DFT results

SevenNet-l3i5 (machine-learned potential) predicts that Al₂Ta₃TiC₂ (P3m1, no. 156) has an enthalpy of formation of -0.64 eV/atom. PBEsol+SOC gives AlBPSb (P3m1, no. 156) (+1.6% uniaxial strain along [0001]) a strain energy per atom of 3.182 meV atom⁻¹ and a σ_uniaxial (tensile > 0) of 3.294 GPa. As measured, Ba2N (R-3m) has a volume of 35.03 Å³/atom (293 K, diffraction). PET-OMat-S (machine-learned potential) predicts that Ba₂N (R3̄m, no. 166) has an average volume per atom of 36.5 Å³/atom. PET-MAD-S 1.6 (machine-learned potential) predicts that Zn4Te3S (P-43m) has an average volume per atom of 26.1 Å³/atom. In experiments on unstrained AlN (P63mc), the volume is 10.43 Å³/atom (diffraction). AM05 gives wurtzite AlN (P63mc) (-2.25% biaxial strain in the (0001) plane) an average volume per atom of 10.2 Å³/atom. PET-MAD-S 1.6 (machine-learned potential) predicts that ordered Sn₀.₅Ge₀.₂₅Si₀.₂₅ (P4̄m2, no. 115) has an elastic modulus C44 of 31.61 GPa, a Poisson's ratio ν_H in the Hill approximation of 0.304, a Vickers hardness H_V from an empirical formula of 3.663 GPa, a longitudinal wave velocity of the polycrystalline aggregate of 4.162 km s⁻¹, a v_t (polycrystal) of 2.207 km s⁻¹ and a Debye temperature from elastic constants of 241.3 K. PET-OMAD-S (machine-learned potential) gives ordered Cs₀.₅K₀.₅Br (P4/mmm, no. 123) a Voigt–Reuss–Hill shear modulus of 6.31 GPa, an E_Hill of 16.16 GPa, a Γ-point frequency of the computational cell's topmost phonon branch of 101.2 cm-1, a mixing enthalpy with respect to Fm3̄m KBr and Fm3̄m CsBr of 30.94 meV atom⁻¹, a Poisson's ratio ν_H in the Hill approximation of 0.281 and a longitudinal wave velocity of the polycrystalline aggregate of 2.506 km s⁻¹. DFT-PBE predicts that wurtzite BeS (P6₃mc, no. 186) has an elastic modulus C33 of 214.4 GPa, an elastic modulus C44 of 55.29 GPa, a Poisson's ratio ν_H in the Hill approximation of 0.216, a longitudinal wave velocity of the polycrystalline aggregate of 8.757 km s⁻¹, a v_t (polycrystal) of 5.273 km s⁻¹ and a Debye temperature from elastic constants of 711.9 K. Experiment gives CdAs2O6 (P-31m) at ambient pressure a volume of 10.91 Å³/atom (293 K, diffraction). PET-OMat-S (machine-learned potential) predicts that CdAs2O6 (P-31m) (at 3 GPa) has an average volume per atom of 11.4 Å³/atom. Measurements on unstrained In0.75Ga0.25As (alloy, F-43m) find a band gap of 0.57 eV (12 K, band-to-band photoluminescence peak). HSEsol gives ordered In₀.₇₅Ga₀.₂₅As (P4̄m2, no. 115) (on the lattice of In3GaP4) a calculated electronic band gap of 1.13 eV. Experiment gives unstrained NaNCO (R3m) a volume of 13.93 Å³/atom (diffraction). DFT-PBEsol gives NaNCO (R3m, no. 160) (-1.5% biaxial strain in the (0001) plane) an average volume per atom of 13.9 Å³/atom. DFT-PBEsol predicts that ordered In₀.₂₅Al₀.₇₅Sb₀.₅As₀.₅ (P4̄m2, no. 115) has an average volume per atom of 27.3 Å³/atom.